Computed values

Calculations on tetragonal Au3InSb2 (space group I4/mmm) with SevenNet-l3i5 (machine-learned potential) yield a wavenumber of the lowest-lying optical phonon at the Brillouin zone centre (negative if imaginary) of 15.61 cm^-1.
With DFT-r2SCAN, we obtain for tetragonal MoTaN (space group P4/nmm) (lattice parameters set to ZrTaN values) a N(E) within ~0.2 eV of E_F of 0.608 states/eV per atom, a direction-averaged Drude plasma frequency of 4.586 eV, a ħω_p,ab of 4.736 eV, an unscreened plasma frequency along c of 4.271 eV, a direction-averaged resistivity scaling figure of merit (ρ_0λ) of 10.80 10⁻¹⁶ Ω m² and an in-plane ρλ product of 9.951 10⁻¹⁶ Ω m².
With DFT-PBEsol, we obtain for SrCaNBr (space group P63mc) (remark: doubtful) a directionally averaged hole effective mass (harmonic mean) of 2.687 m0.
With DFT-r2SCAN, we obtain for orthorhombic Ir6Zn3ZrAl2 (space group Immm) a volume of 14.2 Å³/atom.
Calculations on NaAlSe2 (space group P-3m1) with LDA (VWN) yield a directionally averaged hole effective mass (harmonic mean) of 0.525 m0.
With rVV10, we obtain for 1T-MoTe2 (space group P-3m1) a N(E) within ~0.2 eV of E_F of 0.447 states/eV per atom, an avg. Fermi velocity v_F of 3.115 10⁵ m/s and an energy relative to the 2H phase of 168.9 meV per atom.
Calculations on hexagonal SrMgNI (space group P-6m2) with PET-OMat-S (machine-learned potential) (remark: without LO-TO splitting) yield a highest-frequency Γ mode without LO–TO splitting of 453 cm^-1.
With GFN1-xTB (tight binding), we obtain for Ga4PAs2Sb (space group I-4) (-3% uniaxial strain along [110]) a volume of 24.4 Å³/atom.
Calculations on CdMgSSe (space group P3m1) with DFT (LDA) yield a volume of 25.1 Å³/atom.
With DFT-r2SCAN, we obtain for monoclinic SnSi6C (space group Pm) (-1.5% isotropic strain within the (100) plane) a longest center-to-vertex distance in the Sn coordination polyhedron of 2.583 angstrom and a strain component in the direction normal to (100) of 0.461 %.
Calculations on Ti4C3O (space group Cmmm) with DFT-r2SCAN yield a volume of 10.0 Å³/atom.
Calculations on rock-salt cadmium(II) sulfide (+2% equibiaxial strain in (001), other strain components zero) with DFT-r2SCAN yield an E_strain of 8.068 meV per atom and an average in-plane normal stress (+ tensile, − compressive) of 3.377 GPa.
With rVV10, we obtain for trigonal Zr3S5Te (space group P3m1) (uniaxial strain ε = +3% along [11-20]) a volume of 24.8 Å³/atom.
Calculations on HfTiVN3 (space group P3m1) with HISS yield a C44 of 167.7 GPa, a ν_VRH of 0.393, an isotropic aggregate V_P of 6.279 km s⁻¹, an isotropic aggregate V_S of 2.637 km s⁻¹ and a Debye temperature from elastic constants of 411.2 K.
Calculations on trigonal MgCd2As2 (space group P-3m1) with WC yield a shear modulus (VRH average) of 22.44 GPa, a VRH Young's modulus of 60.06 GPa, a C11 of 98.25 GPa, a C12 of 57.97 GPa, a C13 of 36.71 GPa and a C33 of 100.5 GPa.
Calculations on tetragonal Sn3Ge2C (space group I-4m2) (uniaxial [001] strain of +2%, laterally clamped) with DFT-PBEsol yield a wavenumber of the lowest-lying optical phonon at the Brillouin zone centre (negative if imaginary) of 45.99 cm^-1.
Calculations on tetragonal Y2ScMg (space group P4mm) with DFT-HSE06 yield a volume of 28.7 Å³/atom.
Calculations on monoclinic RbCdClBr2 (space group P2_1/m) (-1.5% isotropic strain within the (001) plane) with DFT-r2SCAN yield a unit-cell parameter a of 8.542 angstrom, a lattice parameter b of 4.201 angstrom, a c-axis length of 9.095 angstrom, a crystal density of 4.062 g/cm^3, a nearest-neighbor distance averaged over all atoms of 2.765 angstrom and a shortest Br–X distance (X in the first shell) of 2.780 angstrom.
With PET-OMAD-S (machine-learned potential), we obtain for alpha-PbO2-type germanium oxide ([001]–[010] shear strain: +5.4%) a wavenumber of the lowest-lying optical phonon at the Brillouin zone centre (negative if imaginary) of 173.5 cm^-1.
Calculations on FePtNi (space group I4mm) (+1.6% biaxial strain in the (110) plane) with DFT (LDA) yield a volume of 12.2 Å³/atom.
Calculations on trigonal Ti3S3Se2Te (space group P3m1) with TASK yield a N(E) within ~0.2 eV of E_F of 0.457 states/eV per atom.
Calculations on monoclinic HgZn2Se3 (space group C2) with DFT-PBEsol (remark: doubtful) yield a mean high-frequency relative permittivity of 11.37, an orientation-averaged phonon thermal conductivity at 300 K of 1.573 W/m·K, an average κ_L at 300 K (isotopically pure) of 1.583 W/m·K and a mean long-wavelength refractive index of 3.372.
With PET-OMat-S+D3(BJ) (machine-learned potential), we obtain for trigonal Mg4Zn4S7Se (space group P3m1) a bulk modulus B of 65 GPa.
Calculations on orthorhombic NiSi2P3 (space group Imm2) (uniaxial [100] strain of +3%, laterally clamped) with DFT-r2SCAN yield a N(E) within ~0.2 eV of E_F of 0.264 states/eV per atom and an axial stress under uniaxial loading (tensile positive) of 5.331 GPa.
Calculations on triclinic Zn2SnSiBiAs3 (space group P1) with DFT-PBEsol yield a volume of 25.1 Å³/atom.
With DFT-HSE06, we obtain for trigonal Rh3NiGa2 (space group P-3m1) ([0001]–[11-20] shear strain: +0.75%) a calculated band-gap energy of 0.00 eV.
With DFT-r2SCAN, we obtain for rhombohedral NaAgF6 (space group R-3) (uniaxial strain ε = -1% along [1-100]) (remark: doubtful: two programs disagree under PBEsol) a volume of 13.8 Å³/atom.
With DFT-r2SCAN, we obtain for 2-manganese tetraphosphide a unit-cell parameter a of 5.096 angstrom, a lattice parameter b of 5.815 angstrom, a c-axis length of 5.842 angstrom, a crystal density of 4.095 g/cm^3, a nearest-neighbor distance averaged over all atoms of 2.207 angstrom and an average distance from P to its 4 nearest neighbors of 2.244 angstrom. Measurements on it find a = 5.861, b = 5.104, c = 5.836 Å (diffraction, on the paper's own axes) and a density of 4.065 g/cm³ (triclinic 2-layer (2L), 298 K, X-ray density).
With DFT-PBEsol, we obtain for hexagonal diamond silicon (space group P6_3/mmc) (+2% isotropic strain within the (11-20) plane) (remark: without LO-TO splitting) a highest-frequency Γ mode without LO–TO splitting of 493 cm^-1. Experimentally, unstrained Si (4-layer polytype, P63/mmc) has a highest zone-centre phonon of 516 cm⁻¹ (powder, Raman at room temperature).
With PET-OMat-S (machine-learned potential), we obtain for orthorhombic AlBAsSb (space group Pmm2) a wavenumber of the lowest-lying optical phonon at the Brillouin zone centre (negative if imaginary) of 96.19 cm^-1.
With TASK, we obtain for tetragonal BaAcGaO4 (space group I4mm) a CBM effective mass of 0.54 m0.
With WC, we obtain for trigonal GeSi3 (space group P3m1) (+2.4% isotropic strain within the (0001) plane) a volume of 21.6 Å³/atom.